First-principles data

DFT-r2SCAN gives rock-salt lead selenide a calculated band gap of 0.55 eV. Experimentally, PbSe (Fm-3m) has a band gap of 0.27 eV (cubic, 300 K).

DFT-PBE gives the (11-20) surface of InAl3N4 [P3m1] (4.8 Å film) an electron affinity of 4.09 eV.

DFT-r2SCAN gives Ba2ZrTiO6 [Fm-3m, No. 225] a volume of 13.7 Å³/atom.

DFT-PBE predicts that a 3C-silicon carbide(110) slab [F-43m, No. 216] (10.8 Å layer with hydrogen surface passivation) has a calculated smallest direct gap of 1.909 eV. In the lab, bulk SiC (3C, F-43m) shows a smallest direct gap of 6.0 eV (298 K).

DFT-PBE predicts that TaCrMoC3 [P3m1, No. 156] (with +1% equibiaxial strain applied parallel to (0001)) has a density of states within about 0.4 eV of the Fermi level of 0.506 states/eV per atom, a spin polarisation near the Fermi level of 9.74 % and a largest spin moment on one atom of 1.594 μB.

DFT-r2SCAN gives a neutral Pt-on-Ti antisite in B19 TiPt [Pmma] (32-atom cell) a mean outward shift of the defect site's first shell of neighbours of -0.022 Å and a largest shift of a host atom of 0.132 Å.

DFT-PBE gives a substitutional In impurity at the Li site in LiAg [R-3m, No. 166] (site fraction 1/16) a lattice constant a of 2.929 Å, a lattice constant c of 13.64 Å, a mean distance from the doped site to its 12 nearest neighbours of 2.913 Å and a change in volume per atom of 1.375 %.

MEAM (force field) gives a B2 iron monoaluminide(110) slab (8.1 Å thick film) a surface energy of 1.67 J/m2.

DFT-PBEsol gives Cd3HgTe4 [Cm] a shortest distance between two atoms of 2.814 Å.

PBE+D3(BJ) predicts that a sheet of Sb6STe8 [C2/m] (2 layers) has a cleavage energy of 0.44 J/m2.

SevenNet-0 (machine-learned potential) gives a CoNiSi4(11-20) slab [R-3m, No. 166] (3.8 Å thick film) a surface energy of 1.07 J/m2.

DFT-PBEsol gives a neutral missing Ga atom in gallium phosphide [R-3m, No. 166] (in the phosphorus-rich limit, using a cell of 28 atoms) a formation energy of 2.35 eV.

DFT-PBEsol gives tetragonal zirconia (remark: doubtful) a volume of 11.0 Å³/atom. Measurements on it find a volume of 11.16 Å³/atom (diffraction).

DFT-PBEsol predicts that a (001) film of W (about 14 Å thick, with Ti for the outermost W) has a calculated band gap of 0.00 eV.

DFT-PBE predicts that a 2D slab of Ga2TeSe [R3m, No. 160] (2-layer-thick film) has a hole mass (harmonic mean over directions) of 0.211 m_e.

rev-vdW-DF2 gives a substitutional S impurity at the Te site (next to 3 Ge and 3 Sc) in ScGe2SbTe5 [P3m1, No. 156] (site fraction 1/20) a lattice constant a of 4.192 Å, a lattice constant c of 17.04 Å, a mean distance from the doped site to its 6 nearest neighbours of 2.971 Å and a change in volume per atom of -1.160 %.

DFT-PBEsol predicts that a substitutional C impurity at the N site (next to 2 Ga and 2 Sc) in ScGa3Al2N6 [Cm, No. 8] (C doping level: 8.33%) has a net spin moment of the cell of 1 μB and a largest spin moment on one atom of 0.414 μB.

DFT-PBEsol gives a substitutional Br impurity at the Se site in BiCuSeO [P4/nmm, No. 129] (site fraction 1/8) a lattice constant a of 3.955 Å, a lattice constant c of 8.917 Å, a mean distance from the doped site to its 4 nearest neighbours of 3.107 Å and a change in volume per atom of 3.281 %.

PBE+D3(BJ) predicts that a Ga2GeSiO7(010) slab [Cm, No. 8] (4.1 Å thick film) has an ionization potential of 6.23 eV.

SevenNet-0 (machine-learned potential) predicts that Al3InC2O2 [P3m1, No. 156] has a formation energy of -0.92 eV/atom.

DFT-PBEsol predicts that a HfTiGeSi3(100) slab [C2, No. 5] (4.3 Å thick film) has a surface energy of 1.65 J/m2.

DFT-HSE06 predicts that thortveitite-type scandium disilicate has a calculated band gap of 6.49 eV.

vdW-DF gives a clinoenstatite-type magnesium metagermanate(001) slab (10.3 Å thick film) an electron affinity of 4.51 eV.

DFT-PBE predicts that HfTiIr2Si4 [Pm, No. 6] has a density of states within about 0.4 eV of the Fermi level of 0.500 states/eV per atom.

DFT-r2SCAN gives Al2In4P2As3Sb [P1, No. 1] a mean distance from In to its 4 nearest neighbours of 2.653 Å.

DFT-PBEsol predicts that hafnium carbide [I4/mmm, No. 139] (with +1% equibiaxial strain applied parallel to (001)) has a density of states within about 0.4 eV of the Fermi level of 0.141 states/eV per atom.

DFT-r2SCAN predicts that a fluorite-type strontium chloride(110) slab (22.0 Å thick film) has an electron affinity of 1.11 eV.

DFT-PBE gives an InScSe3(11-20) slab [P6_3/mmc, No. 194] (8.6 Å thick film) (remark: doubtful: it includes the strain energy of another functional's geometry) a surface energy of 0.13 J/m2.

PET-OMAD-S (machine-learned potential) predicts that NbWGe2Si2 [Cm] (remark: without LO-TO splitting) has a highest zone-center phonon of 333 cm-1.

DFT-PBEsol gives a neutral missing Ni atom in CoNi3Si8 [Pm-3m, No. 221] (24-atom simulation cell) a density of states within about 0.4 eV of the Fermi level of 0.271 states/eV per atom.

DFT-PBE predicts that a substitutional C impurity at the As site in GaInAsSb [R3m, No. 160] (site fraction 1/7) (remark: doubtful) has a substitution energy of 2.94 eV.

DFT (LDA) gives a substitutional As impurity at the P site (6-fold site) in TiCrP [P-62m, No. 189] (As doping level: 11.1%) a density of states within about 0.4 eV of the Fermi level of 0.609 states/eV per atom.